First-principles data

| Crystal | Symmetry | Case | Functional | Remark | Result | expt. |
|---|---|---|---|---|---|---|
| monoclinic ordered Zr₀.₅Ti₀.₅VCo₂Si₂ | Pm | - | LDA | doubtful: it includes the strain energy of another functional's geometry | ΔH_f -0.70 eV/atom | - |
| Tl4V2O7 | P-3m1 | (10-10) surface, 5.3 Å film | r2SCAN | - | computed band-gap energy 2.93 eV | - |
| fcc Cu (110) | - | 5.0 Å film | PBE | - | E_surf 1.95 J m-2 | Cu (Fm-3m): mean surface energy = 1.67 J/m² (near melting point) |
| FeB-type TiSi | - | - | PBE | - | unit-cell edge length a 6.538 Å; lattice parameter b 3.650 Å; lattice constant c 5.011 Å | a = 6.55, b = 3.64, c = 4.99 Å (published cell of synthetic TiSi, on the paper's own axes) |
| monoclinic Mo₃NbS₃Se₂Te₃ | Pm | - | PBE+D3(BJ) | doubtful | density of electronic states g(E) within roughly 0.4 eV on either side of the Fermi level 0.295 states/eV per atom | - |
| monoclinic ordered CoSi₀.₅Ge₀.₅ | P2₁ | - | vdW-DF-cx | - | CoSi–CoGe mixing energy (P213 endmembers as reference) 25.38 meV atom⁻¹ | - |
| GaS | - | 2D form | PBEsol | - | E_vac − E_CBM 3.85 eV | - |
| monoclinic NbTaC | P2/m | under +1% of biaxial strain in the (001) plane ({10-10} on the underlying hexagonal axes) | r2SCAN | - | density of electronic states g(E) within roughly 0.4 eV on either side of the Fermi level 0.306 states/eV per atom | - |
| rhombohedral ordered Al₀.₅Ga₀.₅F₃ | R3̄ | neutral native fluorine interstitial, 32-atom cell | PBE0@PBE | doubtful | computed largest gap near E_F 4.922 eV; net spin magnetisation per cell 1 μ_B | - |
| trigonal ZnHgCdS₃ (112̄0) | P3m1 | 8.0 Å film | HSE06@PBE | - | E_vac − E_CBM 4.15 eV | - |
| tetragonal SnSi₂Ge₃ (100) | I4̄m2 | 6.1 Å film, hydrogen-capped | PBE | - | ionisation energy 4.43 eV | - |
| cubic Ga₃CdPt₂ | Pn3̄m | - | PET-OMAD-S (machine-learned potential) | - | ΔH_f -0.42 eV/atom | - |
| Fe3Ge | Pm-3m | (111) surface, 6.3 Å film | LDA | - | vacuum work function 4.59 eV | - |
| rhombohedral CuMgO₃ | R3̄ | - | r2SCAN | - | computed band-gap energy 0.00 eV | - |
| KO3Br | R3m | neutral K vacancy, 45-atom cell, from the pure elements | MACE-MPA-0 (machine-learned potential) | - | defect formation energy 3.62 eV | - |
| trigonal Al₃SbAs₂ | P3m1 | neutral arsenic vacancy defect (site 1 of 2), 24-atom cell | PBEsol | - | average outward relaxation of the first-neighbor shell around the defect -0.373 Å; maximum host-atom displacement Δr_max 1.065 Å | - |
| tetragonal ordered Ta₀.₅Nb₀.₅C | P4/mmm | - | PBEsol | - | unit-cell edge length a 3.143 Å; lattice constant c 4.446 Å | - |
| scheelite-type WBaO₄ | - | substitutional lead on the barium site, 1 in 4 | PBE0@PBE | - | computed largest gap near E_F 6.422 eV; computed energy gap between occupied and unoccupied states 6.422 eV | - |
| orthorhombic NiGe | Pnma | (100) surface, 10.8 Å film | PBE | - | density of electronic states g(E) within roughly 0.2 eV on either side of the Fermi level 0.477 states/eV per atom | - |
| hexagonal ordered W₀.₅Mo₀.₅Te₂ | P6̄m2 | substitutional bismuth on the tellurium site (next to 3 Mo), 25% Bi | rev-vdW-DF2 | - | unit-cell edge length a 3.471 Å; lattice constant c 14.65 Å; average distance from the impurity site to the 3 nearest atoms 2.961 Å; relative change in volume per atom 0.305 % | - |
| MoSe₂ | - | neutral molybdenum vacancy defect in a sheet, under -1% of biaxial strain in its plane, 36-atom cell | vdW-DF2 | - | vacuum work function 5.18 eV | - |
| tetragonal Nb₂Ti₃N₅ (110) | I4/mmm | 6.4 Å film | PBE | - | density of electronic states g(E) within roughly 0.2 eV on either side of the Fermi level 0.472 states/eV per atom | - |
| ZrSnS4 | P2/m | sheet, 1 layer | PET-MAD-S 1.6+D3(BJ) (machine-learned potential) | - | energy of cleavage 0.32 J m-2 | - |
| monoclinic Al₆AuPtLa₂ | Cm | - | PBEsol | - | unit-cell edge length a 11.60 Å; lattice parameter b 4.336 Å; lattice constant c 8.683 Å; mass per unit volume 6.823 g/cc; average nearest-neighbor distance ⟨d_NN⟩ 2.622 Å; conventional unit cell angle β 112.0 degrees | - |
| orthorhombic MnAs | Pnma | - | PBEsol | - | mean atomic volume 13.6 Å^3/atom | - |
| CuPt-ordered GaP₀.₅As₀.₅ (112̄0) | R3m | 4.0 Å film | PBE+D3(BJ)+SOC | - | E_vac − E_CBM 3.64 eV | - |
| Ge6SiC | P3m1 | - | PBEsol | - | unit-cell edge length a 3.803 Å; lattice constant c 12.55 Å; mass per unit volume 5.026 g/cc; average nearest-neighbor distance ⟨d_NN⟩ 2.262 Å; minimum atomic pair distance r_min 1.981 Å | - |
| GaCCl | P-3m1 | neutral Cl-on-C antisite, 24-atom cell | rev-vdW-DF2 | - | average outward relaxation of the first-neighbor shell around the defect 0.480 Å; maximum host-atom displacement Δr_max 0.480 Å | - |
| orthorhombic W₅Mo | Cmmm | - | PBE | - | mean atomic volume 16.1 Å^3/atom | - |
| monoclinic Ge₅HfN₈ | Pm | substitutional oxygen on the nitrogen site (site 1 of 8), 1 in 16 | r2SCAN | doubtful: it includes the strain energy of another functional's geometry | substitution energy E_sub -0.76 eV | - |
| monoclinic PdRuGe₂ (100) | P2₁ | 4.8 Å film | PBEsol | - | ionisation energy 4.76 eV | - |
| Pb6TeS2Se3 | Cm | - | r2SCAN | doubtful | m_e* 0.20 m0 | - |